r2SCAN run on Ag₂FO₃P in C2/c, #15 finished: modulus of rigidity = 10 GPa, E = 28 GPa
r2SCAN run on vysotskite (PdS) finished: cell volume per atom = 17.4 A^3/atom; vs observed: volume 17.08 Å³/atom (diffraction)
r2SCAN+rVV10 run on Mn₃Ni₅ in Cmmm, #65, (221) surface plane finished: γ_surf = 2.50 J m-2
r2SCAN+rVV10 run on ordered ZnTe₀.₂Se₀.₈ in I4̄m2, #119 finished: modulus of rigidity = 29 GPa, E = 75 GPa
r2SCAN run on A15 IrMo₃ finished: bulk elastic modulus = 299 GPa
r2SCAN run on O₆Sc₃Ti in R3̄, #148, (123̄2) surface plane finished: γ_surf = 1.46 J m-2
r2SCAN+rVV10 run on BaSc₂Te₄ in Pnma, #62 finished: total magnetic moment per atom = 0.00 Bohr magnetons per atom
r2SCAN+rVV10 run on S₃Tl₂ in Cmc2₁, #36, (001) surface plane finished: γ_surf = 0.33 J m-2
r2SCAN run on Ag2HgGeTeSe3 in Cm finished: total magnetic moment per atom = 0.00 Bohr magnetons per atom
r2SCAN run on Fe₆Ga in R3̄m, #166, (101̄7) surface plane finished: work function φ = 4.74 eV
r2SCAN run on NTi₂Zr in C2/m, #12 finished: cell volume per atom = 15.4 A^3/atom
PBEsol run on CoNbV in Amm2, #38 finished: bulk elastic modulus = 225 GPa